First-principles data

| crystal | space group | method | result | experimental value |
|---|---|---|---|---|
| Rh4MgLa2Sb3 | P-4m2, #115 | DFT (r2SCAN) | average atomic basin volume of lanthanum from Bader analysis 22.3 Å^3; average atomic basin volume of magnesium from Bader analysis 6.3 Å^3; average atomic basin volume of rhodium from Bader analysis 23.0 Å^3; average atomic basin volume of antimony from Bader analysis 23.1 Å^3 | - |
| SrSbAs | Cmm2 | r2SCAN+rVV10 | width of the hyperbolic region 0.24 eV; mean imaginary part of the interband dielectric function from 800 to 2500 nm 26 | - |
| Rh5TaSc2B2 | P4/mbm, #127 | DFT (r2SCAN) | reflectivity at 450 nm 49 %; reflectivity at 550 nm 47 %; reflectivity at 633 nm 47 %; reflectivity at 650 nm 47 % | - |
| TaF5 | C2/c | r2SCAN+rVV10 | cohesive energy Ec including the spin-orbit interaction 5.46 eV atom⁻¹ | - |
| Cs2AgF4 | I4/mmm | DFT (r2SCAN) | saturation magnetic polarisation Js 0.080 T; spin polarization at the Fermi level -96 % | Cs2AgF4 (K2NiF4-type layered perovskite, Cmce): saturation moment per atom 0.1143 μB (powder, 5 K, field-magnetization scan) |
| Ti2ReB2 | P4/mbm | DFT (r2SCAN) | Ti 3d projected DOS at the Fermi level (states/eV per Ti atom) 0.28; Re 5d projected DOS at the Fermi level (states/eV per Re atom) 0.25; B 2p projected DOS at the Fermi level (states/eV per B atom) 0.083 | - |
| SmPr2CeN4 | P2/m, #10 | DFT (r2SCAN) | minimum cerium–nitrogen bond distance d_min 2.47 Å; minimum samarium–nitrogen bond distance d_min 2.53 Å; minimum praseodymium–nitrogen bond distance d_min 2.59 Å | - |
| C8H14ClN3O4 | P-1 | hybrid DFT (HSE06) | computed band gap 4.8 eV | - |